Calculated properties

* strontium selenide [P6_3/mmc]: vdW-DF-cx volume 30.8 Å³ per atom [expt.: SrSe (Fm-3m): volume 30.23 Å³/atom (diffraction)]
* Ca2N2F [C2/c], (001) plane strained biaxially by +1%: DFT (r2SCAN) volume 15.0 Å³ per atom
* Pd3PtNi4Ge2Si2 [I4mm]: r²SCAN+rVV10 volume 12.9 Å³ per atom
* LiTiRuSb [F-43m]: optPBE-vdW volume 15.6 Å³ per atom
* CdBe3S2Se2 [R3m]: SevenNet-l3i5 (machine-learned potential) volume 18.2 Å³ per atom
* ordered Ga0.5Al0.5Sb [P2_1/m]: DFT (PBEsol) volume 29.2 Å³ per atom
* Ag2HgI4 [P-42m]: WC volume 36.5 Å³ per atom [expt.: volume 36.41 Å³/atom (diffraction)]
* ordered Ta0.5Nb0.5V5 [C2/m]: r²SCAN+D3(BJ) volume 13.8 Å³ per atom
* TaVO4 [F222]: PET-OMat-S (machine-learned potential) (remark: not the ground state) volume 12.8 Å³ per atom
* Zn3Pt2Sc [P6/mmm]: TM volume 15.9 Å³ per atom
* In4CuIr [P4/mmm]: PET-OMAD-S (machine-learned potential) volume 20.8 Å³ per atom
* W2ZrN3 [Cm]: SevenNet-0 (machine-learned potential) (remark: doubtful: it relaxed to a cell whose proportions differ from the given one's by over 8%) volume 11.3 Å³ per atom
* CdThNAs [R-3m], ε_[11-20] = +0.75%, uniaxial: r²SCAN+rVV10 volume 20.7 Å³ per atom
* Li2CO3 [P63/mcm]: hybrid DFT (HSE06) volume 8.1 Å³ per atom [expt.: Li2CO3 (C2/c): volume 9.74 Å³/atom (diffraction)]
* cubic Na3Sb [Fm-3m]: DFT (PBEsol) volume 25.9 Å³ per atom [expt.: Na3Sb (P63/mmc): volume 29.48 Å³/atom (diffraction)]
* ZnInScSe3 [Cmcm], (010) plane strained biaxially by +1%: hybrid DFT (HSE06) volume 25.5 Å³ per atom